First-principles data

Compound & Space group & System & Method & Remark & Calculated band gap [eV] & expt. \\
\hline
BeGeN2 & P-42c & - & evGW0 & - & 5.18 & BeGeN2 (Pmc21): band gap = 4.9 eV (powder, diffuse reflectance) \\
VMnCo4Ge2 & Amm2 & no spin & DFT (r2SCAN) & - & 0.00 & - \\
rhombohedral AgScSe2 & R3m, #160 & - & hybrid DFT (HSE06) & - & 1.73 & - \\
triclinic Al3Te5 & P-1, #2 & - & DFT (r2SCAN) & - & 0.93 & - \\
monoclinic Y2WO6 & - & - & hybrid DFT (HSE06) & - & 4.86 & - \\
ScTiNbB6 & P6mm & - & DFT (r2SCAN) & - & 0.00 & - \\
rhombohedral InAl3O6 & R3, #146 & - & hybrid DFT (HSE06) & - & 5.53 & - \\
tetragonal Pb4MgSe5 & I4, #79 & - & hybrid DFT (HSE06) & - & 1.30 & - \\
NbVO5 & P21/c & - & r2SCAN+U & - & 2.47 & - \\
rhombohedral LiCuSb2Te4 & R3m, #160 & - & hybrid DFT (HSE06) & - & 0.88 & - \\
cubic LiNiGa2 & Fm-3m, #225 & - & DFT (r2SCAN) & - & 0.00 & - \\
monoclinic TiWO5 & C2/m, #12 & - & hybrid DFT (HSE06) & - & 3.33 & - \\
Sc3C4 & P2/c & - & DFT (r2SCAN) & - & 0.00 & - \\
hexagonal CuSe & P6_3/mmc, #194 & - & HSE06+D3 & - & 0.00 & - \\
Ba2YAg5S6 & C2/m & - & hybrid DFT (HSE06) & - & 2.25 & - \\
rhombohedral SrCd3O4 & R-3m, #166 & - & hybrid DFT (HSE06) & - & 1.82 & - \\
TmLuO3 & R-3 & - & HSE06+D3 & 4f levels left out & 6.07 & - \\
rhombohedral BiAlO3 & R3c, #161 & - & hybrid DFT (HSE06) & - & 4.14 & - \\
ZnGa2SnN4 & Pmn21 & - & hybrid DFT (HSE06) & - & 2.08 & - \\
ThN2 & I4/mmm & - & hybrid DFT (HSE06) & - & 0.00 & - \\
Föppl-structure Li2O2 & - & - & DFT (r2SCAN) & - & 2.77 & optical gap = 3.0 eV (powder, 295 K, UV/Vis diffuse reflectance) \\
rhombohedral Cd2Hf7O16 & R-3, #148 & - & hybrid DFT (HSE06) & - & 4.35 & - \\
rhombohedral Li11Ga2Al7 & R-3m, #166 & - & DFT (r2SCAN) & - & 0.00 & - \\
Li2YScGe2 & P-4m2 & - & hybrid DFT (HSE06) & - & 0.94 & - \\
orthorhombic TaF3 & Immm, #71 & - & r2SCAN+rVV10 & - & 0.23 & - \\
rhombohedral SrCaOs6Pt2Sb24 & R-3, #148 & - & hybrid DFT (HSE06) & - & 0.49 & - \\
cubic LiZrRhSn & F-43m, #216 & - & an optimally tuned hybrid with spin-orbit coupling & - & 1.65 & - \\
Na2PbNiO4 & C2/m & - & r2SCAN+U & - & 1.19 & - \\
rhombohedral ZnTiMoO6 & R3, #146 & - & r2SCANh & - & 3.92 & - \\
cubic Tm2O3 & Ia-3, #206 & - & hybrid DFT (HSE06) & 4f levels left out & 5.63 & band gap = 5.4 eV \\
orthorhombic Cs2Te2 & Pbam, #55 & - & r2SCAN+rVV10 & - & 1.31 & - \\
orthorhombic Ba2GeS4 & Pnma, #62 & - & hybrid DFT (HSE06) & - & 3.38 & - \\